Simulation summary

[r²SCAN+rVV10] vitreous Si₂N₂O, reaction Si-O + HBr → Si-Br + H-O of one molecule with one Si-O bond, TS, one typical site with d(Si–O) = 1.64 Å and ∠Si–O–Si = 126° before reaction, attacked Si bound to 1 O + 3 N, leaving O to 2 Si (remark: a learned potential made the glass; the highest of 2 saddles): Si–O distance (attacked atom to leaving atom) = 2.33 Å, Si–Br_mol distance at the attacked Si = 2.47 Å, distance d(Br–H) between the molecule's Br and the H being transferred = 2.41 Å, O(leaving)–H(transferred) distance = 0.97 Å
[ωB97M-V/SMD//B3LYP-D4 with no outer waters] aqueous [GeCl3(OH)], tetrahedral, singlet: intrinsic atomic orbital partial charge on germanium = 1.27 e, mean q_IAO per Cl ligand = -0.29 e, IAO charge on the hydroxide ligand = -0.40 e, charge of the most positive hydrogen atom in the intrinsic atomic orbital basis = 0.433 e
[hybrid DFT (HSE06)] vacant O site near the boundary between non-crystalline SiO₂ and non-crystalline InGaZnO₄ (model 2), z = 5.7 Å into amorphous SiO₂, with z = 0 at interface 1 (remark: one site in one model; one charge is only metastable; this method missed its lab check): defect level (+2/+1) above EV of a-InGaZnO₄ = 2.92 eV
[transition-state theory on ωB97M-V//r²SCAN+rVV10] OH-covered amorphous SiO₂ (4.1 nm⁻²), etch step (*O)2SiF2 + HF(g) + NH3(g) → (*O)SiF3 + *OH + NH3(g) (HF breaking the Si-O back bond, with NH3 as the proton's relay; once the site has reacted with 1 HF), initial first coordination shell of one Si: F at 1.57, 1.58 Å and O at 1.59, 1.61 Å, in-plane cell area 1.45 nm² (remark: r2SCAN+rVV10 missed its lab check on barriers; a higher saddle may lie on the way; one patch of a glass that a learned potential made; one site of one small amorphous model; the products lie above the transition state; the surface is metastable, as it has a lower form): log10 of the surface reaction rate constant in s⁻¹ at 25 °C, from the adsorbed state = 2.8, log10 of the surface reaction rate constant in s⁻¹ at 250 °C, from the adsorbed state = 6.9, log10 of the surface reaction rate constant in s⁻¹ at 600 °C, from the adsorbed state = 9.1
[rev-vdW-DF2] 3R-zirconium dichloride: volume per atom = 21.5 Å³/atom; vs experiment: volume = 21.33 Å³/atom (diffraction)
[rev-vdW-DF2//r²SCAN+rVV10] α-AlF₃(11-20) surface, reaction Al* + F* + Hhfac(g) → Al(hfac)* + HF(g) at a top Al atom (originally bonded to 5 F), lateral cell area of 1.39 nm² (remark: not checked against measurements): energy change on ligand uptake = -1.00 eV
[DFT (r2SCAN)] rhombohedral ordered PbZr₀.₅Ti₀.₅O₃ (R3m), Nb_Zr defect: nearest-neighbour Nb–O distance, charge state +1 = 1.88 Å, Nb off-site displacement, q = +1 = 0.02 Å, nearest-neighbour Nb–O distance, charge state 0 = 1.86 Å, Nb off-site displacement, q = 0 = 0.06 Å, nearest-neighbour Nb–O distance, charge state -1 = 1.95 Å, Nb off-site displacement, q = -1 = 0.05 Å
[transition-state theory on r²SCAN on r²SCAN+rVV10 geometries] borophosphosilicate glass with three B and two P to 14 Si (modelled as Si28B6P4O75), one Kr atom (remark: not checked against measurements; the glass is a bond-switching model; uncertain by an order of magnitude or more; a real film may be far more permeable; in some cells counted from a lower form of the glass): log10 permeability in mol/(m s Pa) at 25 °C (dilute-gas limit, median of 5 cells) = -45.6, log10 permeability in mol/(m s Pa) at 200 °C (dilute-gas limit, median of 5 cells) = -34.0, log10 permeability in mol/(m s Pa) at 400 °C (dilute-gas limit, median of 5 cells) = -28.1, log10 permeability in mol/(m s Pa) at 900 °C (dilute-gas limit, median of 5 cells) = -22.1